Computed values

DFT-PBEsol predicts that Cs2PtH3F3 in Fmm2 (remark: without LO-TO splitting) has a highest-frequency Γ mode without LO–TO splitting of 2310 cm^-1. DFT-PBE gives C₂Hf₂N₃Ti₃ in R3m a ΔH_f of -1.4 eV per atom. DFT-PBEsol predicts that CoRuSi₂ in P4/mmm has an elastic Debye temperature θ_D of 503.2 K. DFT-r2SCAN gives GeSiCSn in Pmm2 (at 16 GPa) an average volume per atom of 16 Å³/atom. HSE06@PBE gives Al₂GaN₃ in Cm (under uniaxial strain of +3% in the [100] direction, other dimensions fixed) a calculated E_gap of 4.1 eV. In experiments on Al2GaN3 (alloy, P63mc), the band gap is 4.87 eV (film, optical transmittance and reflectance). DFT-HSE06 predicts that hexagonal mercury(II) oxide has a calculated E_gap of 2.2 eV. Experimentally, HgO (Pnma) has a band gap of 2.15 eV (300 K). MEAM (force field) gives Fe3Co in Cmmm (+3% uniaxial strain along [010], other dimensions held) a total energy per atom referenced to zero strain of 9.770 meV per atom and a uniaxial normal stress (compression negative) of 8.717 GPa. DFT-r2SCAN gives GeMgO₆SiZn in R3 (+3% isotropic strain within the (0001) plane) a calculated minimum vertical band gap of 3.633 eV. DFT-r2SCAN gives NiAl2 in Fm-3m a mass density of 4.186 g/cm³, a mean nearest-neighbour (NN) spacing of 2.439 Å, a lattice constant a of 5.633 Å and an average Ni-site bond length (8 nearest neighbors) of 2.439 Å. SevenNet-l3i5+D3(BJ) (machine-learned potential) gives Au₂CsGe₈Rb₅ in Pmm2 (-0.8% isotropic strain within the (001) plane) an average volume per atom of 32 Å³/atom. DFT-PBE gives copper iron selenide in P3m1 an average volume per atom of 22 Å³/atom. In experiments on CuFeSe2 (P-42c), the volume is 21.12 Å³/atom (diffraction). DFT-PBE predicts that zirconium disilicide in Fddd (+3% isotropic strain within the (001) plane) has a density of electronic states g(E) within roughly 0.2 eV on either side of the Fermi level of 0.344 states/eV per atom. PBE0@PBE gives InGaN2 in Cm (+1.6% uniaxial strain along [100], other dimensions held) a calculated E_gap of 1.8 eV. As measured, In0.5Ga0.5N (alloy, wurtzite, P63mc) has a band gap of 1.75 eV (film, 295 K, optical absorption). WC predicts that PdPt₃Si₄Zr₄ in Pm (remark: doubtful: it includes the strain energy of another functional's geometry) has a ΔH_f of -1.2 eV per atom. DFT (LDA) gives Mg₂O₅Zn₃ in Cm (ε_[100] = +1%, uniaxial) an electron effective mass m* of 0.25 m_e. PET-OMat-S+D3(BJ) (machine-learned potential) predicts that ClHNa₂ in R3̄m (-1% isotropic strain within the (101̄0) plane) (remark: without LO-TO splitting) has a highest-frequency Γ mode without LO–TO splitting of 702 cm^-1.